[PET-OMat-S (machine-learned potential)] monoclinic magnesium zinc cadmium telluride Mg3Zn2CdTe6 in Cm: bulk modulus K = 36 GPa
[DFT (PBEsol)] monoclinic tantalum palladium sulfide Ta2PdS6 in C2/m, isolated sheet, thickness 1 layer (remark: doubtful: the k-mesh, or the interpolation on it, may be too coarse): electronic density of states near the Fermi level (within about 0.2 eV) = 0.157 states/eV per atom
[r2SCAN meta-GGA] Sn2SeS3, neutral S antisite on the Se site (SSe) in a sheet, 36-atom host supercell: CBM depth below vacuum = 5.30 eV
[PW91] β-FeB in Pnma, (010) surface, 8.8 Å film (remark: doubtful: it includes the strain energy of another functional's geometry): surface energy σ = 3.10 J m⁻²
[DFT-LDA] rhombohedral niobium(IV) selenide (NbSe2) in R-3m, isolated sheet, 2L: cleavage energy = 0.26 J m⁻²
[revPBE] hexagonal Co-Zn compound CoZn in P6/mmm, (10-10) face, thickness t = 7.1 Å: electron work function = 4.17 eV
[r2SCAN+rVV10] rhombohedral iron palladium silicide FePdSi4 in R-3m, (11-20) face, thickness t = 3.8 Å: electronic density of states near the Fermi level (within about 0.2 eV) = 0.428 states/eV per atom, near-E_F spin polarization = -15.16 %, maximum spin magnetic moment on a single atom = 1.617 μ_B
[r2SCAN meta-GGA] α-silver gallate, (10-10) face, thickness t = 5.2 Å (remark: doubtful: it includes the strain energy of another functional's geometry): surface energy σ = 1.38 J m⁻²
[DFT (PBEsol)] HfNi2Si2 in I4/mmm, Bi substituting for Si, 1 in 10: ΔE_sub = 3.37 eV
[DFT (PBEsol)] high-temperature clinoenstatite (magnesium metasilicate) in C2/c, (001) face, thickness t = 7.4 Å: computed VBM–CBM gap = 3.06 eV; vs expt.: bulk MgSiO3 (enstatite, Pbca): band gap 8.8 eV (300 K, normal-incidence specular reflectance)
[DFT (PBEsol)] orthorhombic SnHf2SiO8 in Immm, neutral O-site vacancy (VO) (next to 2 Hf and 1 Sn), supercell size: 36 atoms, reference: pure elements: defect formation enthalpy ΔH_f = 4.40 eV
[r2SCAN meta-GGA] B2 ruthenium monosilicide, neutral Ru-site vacancy (VRu), 32-atom host supercell (remark: doubtful): electronic density of states near the Fermi level (within about 0.4 eV) = 0.189 states/eV per atom
[DFT (PBEsol)] Mg3ZnO4 in C2/m, (010) surface, 4.5 Å film: ionization energy = 4.31 eV
[DFT (PBE)] Hf2ZrS6 in R-3, sheet, 1 layer: ionization energy = 6.36 eV
[DFT (PBEsol)] orthorhombic Pt-Ni-Al compound PtNi2Al3 in Cmmm, (100) face, thickness t = 6.2 Å: electronic density of states near the Fermi level (within about 0.2 eV) = 0.460 states/eV per atom
[r2SCAN+D3(BJ)] trigonal WTaS3Se in P3m1, neutral Ta self-interstitial (Ta_i), supercell size: 24 atoms, reference: pure elements: defect formation enthalpy ΔH_f = -0.79 eV
[DFT (PBEsol)] orthorhombic Ba2BiSbO4Cl2 in Amm2: bulk modulus K = 45 GPa
[DFT-LDA] trigonal V2Si3C5 in P3m1, neutral C antisite on the Si site (C_Si) (site 3 of 3), supercell size: 40 atoms, reference: pure elements (remark: doubtful: it includes the strain energy of another functional's geometry): defect formation enthalpy ΔH_f = 4.35 eV
[DFT (PBEsol)] Ge3Si2C3 in P3m1: electronic density of states near the Fermi level (within about 0.4 eV) = 0.128 states/eV per atom
[DFT (PBE)] CoNiAl2 in P4/mmm, (110) surface, 10.2 Å film: surface energy σ = 1.77 J m⁻²
[r2SCAN meta-GGA] orthorhombic scandium gallium nitride Sc3Ga2N5 in Immm: average volume per atom = 10.6 Å3/atom
[optB88-vdW] La3In4Ga in I4/mcm: average volume per atom = 29.0 Å3/atom
[HSE06@PBE] reidite (zirconium(IV) silicate) in I4_1/a, (001) face, thickness t = 8.0 Å: computed minimum direct band gap = 6.237 eV
[DFT (PBEsol)] Fe5Ni2 in C2/m: shortest interatomic distance d_min = 2.412 angstrom
[DFT (PBEsol)] monoclinic calcium zinc phosphide CaZn2P2 in C2/m, Si dopant on a P site (SiP), +1.5% equibiaxial strain parallel to (11-20), Si doping level 25%: cell length a = 7.009 angstrom, length of lattice vector b = 3.953 angstrom, c = 6.833 angstrom, mean distance between the dopant and its 4 nearest neighbours = 2.462 angstrom, relative change in volume per atom = -0.144 %
[DFT (PBE)] LT-TiPtGe, Co dopant on a Pt site (CoPt), substituted fraction x = 1/8 (remark: doubtful): total spin moment m_s of the cell = 0.384 μ_B, maximum spin magnetic moment on a single atom = 0.046 μ_B
[HSE06 hybrid DFT] SnSSe, neutral Sn-site vacancy (VSn) (next to 2 S and 4 Se) in a sheet, 27-atom host supercell: computed widest DOS gap near the Fermi level E_F = 1.557 eV, computed ε(lowest unoccupied) − ε(highest occupied) = 1.557 eV
[PET-MAD-S 1.6 (machine-learned potential)] trigonal tellurium in P3_121, substitutional Bi (BiTe), substituted fraction x = 1/27: ΔE_sub = -0.13 eV
[DFT-LDA] tetragonal niobium monoarsenide (NbAs) in I4_1md: computed ε(lowest unoccupied) − ε(highest occupied) = 0.000 eV
[DFT-LDA] CuPt-ordered Ga2PAs, Al dopant on a Ga site (AlGa) (next to 3 As and 1 P), substituted fraction x = 1/14: computed widest DOS gap near the Fermi level E_F = 0.656 eV, computed ε(lowest unoccupied) − ε(highest occupied) = 0.656 eV; vs expt.: undoped Ga2PAs (alloy, F-43m): band gap 2.0 eV (300 K)
[DFT (PBEsol)] rhombohedral Ga-Al compound GaAl in R-3m: average volume per atom = 16.7 Å3/atom
[DFT (PBE)] B31 nickel monosilicide, (001) face, thickness t = 5.5 Å (remark: doubtful: it includes the strain energy of another functional's geometry): surface energy σ = 1.89 J m⁻²